Computed values

Calculations on Ti₂S₂SeTe [P3m1, trigonal] with rVV10 yield an elastic constant C33 of 48.45 GPa, an elastic constant C44 of 12.34 GPa and a Poisson's ratio (Hill average) of 0.253. Calculations on LaNb₂Al₄ [I4/mmm, tetragonal] with GGA-PBEsol yield an elastic constant C33 of 154.9 GPa, an elastic constant C44 of 47.24 GPa, a Poisson's ratio (Hill average) of 0.273, a longitudinal speed of sound in a polycrystal of 5.830 km/s, a transverse speed of sound in a polycrystal of 3.258 km/s and an elastic Debye temperature of 405.3 K. Calculations on Nb₂VAu₂ [I4/mmm, tetragonal] with GGA-PBEsol yield an elastic constant C33 of 259.6 GPa, an elastic constant C44 of 38.17 GPa, a Drude plasma energy (mean over directions) of 4.182 eV, a Drude plasma energy (in the basal plane) of 4.484 eV, a Drude plasma energy (along c) of 3.501 eV and a resistivity times mean free path, ρλ (mean over directions) of 11.31 10⁻¹⁶ Ω m². Calculations on MoAl₅ [P6₃22, hexagonal] with GGA-PBEsol yield an elastic constant C33 of 284.4 GPa, an elastic constant C44 of 108.2 GPa, a Poisson's ratio (Hill average) of 0.188, a longitudinal speed of sound in a polycrystal of 7.862 km/s, a transverse speed of sound in a polycrystal of 4.872 km/s and an elastic Debye temperature of 646.1 K. Calculations on Ti2AgPtGa2 [P-6m2] with GGA-PBEsol yield an elastic constant C33 of 210.9 GPa, an elastic constant C44 of 42.34 GPa, a Drude plasma energy (mean over directions) of 4.635 eV, a Drude plasma energy (in the basal plane) of 2.995 eV, a Drude plasma energy (along c) of 6.819 eV and a resistivity times mean free path, ρλ (mean over directions) of 9.615 10⁻¹⁶ Ω m². Calculations on Mg₂CoZn₃ [R-3m, rhombohedral] with HSE yield an elastic constant C33 of 187.4 GPa, an elastic constant C44 of 58.10 GPa, a Poisson's ratio (Hill average) of 0.245, a longitudinal speed of sound in a polycrystal of 5.368 km/s, a transverse speed of sound in a polycrystal of 3.119 km/s and an elastic Debye temperature of 416.0 K. Calculations on HfZrSnTe₆ [P312, trigonal] with rVV10 yield an elastic constant C33 of 41.08 GPa, an elastic constant C44 of 9.99 GPa and a Poisson's ratio (Hill average) of 0.319. Calculations on KNaSnF₆ [P312, trigonal] with HSE yield an elastic constant C33 of 23.34 GPa, an elastic constant C44 of 11.55 GPa, a Poisson's ratio (Hill average) of 0.287, a longitudinal speed of sound in a polycrystal of 3.446 km/s, a transverse speed of sound in a polycrystal of 1.883 km/s and an elastic Debye temperature of 239.3 K. Calculations on Na₂AgScCl₆ [R-3, rhombohedral] with BEEF-vdW yield an elastic constant C33 of 47.98 GPa, an elastic constant C44 of 8.81 GPa, a highest zone-centre vibration of the computed cell of 269.2 cm⁻¹, a Poisson's ratio (Hill average) of 0.356, a longitudinal speed of sound in a polycrystal of 3.751 km/s and a transverse speed of sound in a polycrystal of 1.775 km/s. With GGA-PBEsol, we obtain for RbMgZnBO₃Br₂ [R3, rhombohedral] an elastic constant C33 of 29.10 GPa, an elastic constant C44 of 5.96 GPa, a Poisson's ratio (Hill average) of 0.330, a longitudinal speed of sound in a polycrystal of 3.970 km/s, a transverse speed of sound in a polycrystal of 2.000 km/s and an elastic Debye temperature of 233.0 K. With GGA-PBEsol, we obtain for Sr2TiNbO6 [I4/m] an elastic constant C33 of 360.1 GPa, an elastic constant C44 of 35.60 GPa, a Poisson's ratio (Hill average) of 0.327, a longitudinal speed of sound in a polycrystal of 7.003 km/s, a transverse speed of sound in a polycrystal of 3.552 km/s and an elastic Debye temperature of 513.1 K. Calculations on SrSnF₆ [R-3, rhombohedral] with GGA-PBEsol yield an elastic constant C33 of 107.4 GPa, an elastic constant C44 of 14.66 GPa, a Poisson's ratio (Hill average) of 0.319, a longitudinal speed of sound in a polycrystal of 3.688 km/s, a transverse speed of sound in a polycrystal of 1.902 km/s and an elastic Debye temperature of 268.0 K. Calculations on BaCdO₂ [R-3m, rhombohedral] with GGA-PBEsol yield an elastic constant C33 of 149.2 GPa, an elastic constant C44 of 33.57 GPa, a Poisson's ratio (Hill average) of 0.421 and a longitudinal speed of sound in a polycrystal of 4.148 km/s. With GGA-PBEsol, we obtain for CaFeBiHfO₆ [R3, rhombohedral] (remark: not the ground state) an elastic constant C33 of 154.7 GPa, an elastic constant C44 of 46.92 GPa, a highest zone-centre vibration of the computed cell of 640.3 cm⁻¹, a largest spin moment on one atom of 3.826 μB, an energy of mixing from CaBi2HfO6 and CaFe2HfO6 in the R3 structure of 34.44 meV/atom and a Poisson's ratio (Hill average) of 0.350. With GGA-PBEsol, we obtain for LiInS2 [P3m1] an elastic constant C33 of 83.08 GPa, an elastic constant C44 of 5.15 GPa, a Poisson's ratio (Hill average) of 0.365 and a hole mass (harmonic mean over directions) of 0.647 m_e. With r²SCAN, we obtain for ordered Cd₀.₂₅Zn₀.₇₅O [R-3m, rhombohedral] an elastic constant C33 of 297.8 GPa, an elastic constant C44 of 61.55 GPa, a Poisson's ratio (Hill average) of 0.340, a longitudinal speed of sound in a polycrystal of 6.000 km/s, a transverse speed of sound in a polycrystal of 2.951 km/s and an elastic Debye temperature of 450.6 K. Calculations on Ag₄CaAs₂ [R-3m, rhombohedral] with GGA-PBEsol yield an elastic constant C33 of 90.72 GPa, an elastic constant C44 of 21.60 GPa, a Poisson's ratio (Hill average) of 0.366, a longitudinal speed of sound in a polycrystal of 3.652 km/s, a transverse speed of sound in a polycrystal of 1.681 km/s and an elastic Debye temperature of 211.2 K. With GGA-PBEsol, we obtain for Na₂YScS₄ [P-3m1, trigonal] an elastic constant C33 of 87.22 GPa, an elastic constant C44 of 17.93 GPa, a Poisson's ratio (Hill average) of 0.269, a longitudinal speed of sound in a polycrystal of 5.442 km/s, a transverse speed of sound in a polycrystal of 3.058 km/s and an elastic Debye temperature of 366.6 K. Calculations on Cs2LiOCl [P4/mmm] with GGA-PBEsol yield an elastic constant C33 of 75.46 GPa, an elastic constant C44 of 8.33 GPa, a Poisson's ratio (Hill average) of 0.277, a longitudinal speed of sound in a polycrystal of 3.323 km/s, a transverse speed of sound in a polycrystal of 1.847 km/s and an elastic Debye temperature of 205.0 K. With vdW-DF3-opt2, we obtain for Sr₂SBr₂ [R-3m, rhombohedral] an elastic constant C33 of 24.69 GPa, an elastic constant C44 of 7.88 GPa and a Poisson's ratio (Hill average) of 0.270. With GGA-PBEsol, we obtain for Mo₄InC₂As [P-6m2, hexagonal] an elastic constant C33 of 327.5 GPa, an elastic constant C44 of 82.51 GPa, a Poisson's ratio (Hill average) of 0.326, a longitudinal speed of sound in a polycrystal of 5.877 km/s, a transverse speed of sound in a polycrystal of 2.984 km/s and an elastic Debye temperature of 415.5 K. With GGA-PBEsol, we obtain for TiTa₃Nb₂N₆ [R32, rhombohedral] an elastic constant C33 of 675.4 GPa, an elastic constant C44 of 200.9 GPa, a Poisson's ratio (Hill average) of 0.242, a longitudinal speed of sound in a polycrystal of 7.350 km/s, a transverse speed of sound in a polycrystal of 4.288 km/s and an elastic Debye temperature of 651.7 K. Calculations on LiSr₂CuO₄ [P4/mmm, tetragonal] with SG4 yield an elastic constant C33 of 181.3 GPa, an elastic constant C44 of 48.80 GPa, a Poisson's ratio (Hill average) of 0.262, a longitudinal speed of sound in a polycrystal of 5.922 km/s, a transverse speed of sound in a polycrystal of 3.362 km/s and an elastic Debye temperature of 473.4 K. With GGA-PBEsol, we obtain for YB₂C₂ [I4/mcm, tetragonal] an elastic constant C33 of 224.7 GPa, an elastic constant C44 of 85.01 GPa, a Poisson's ratio (Hill average) of 0.227, a longitudinal speed of sound in a polycrystal of 8.839 km/s, a transverse speed of sound in a polycrystal of 5.255 km/s and an elastic Debye temperature of 804.3 K. As measured, YB2C2 (P4/mbm) has a Debye temperature of 680 K (polycrystal, calorimetric, T^3 term of the heat capacity).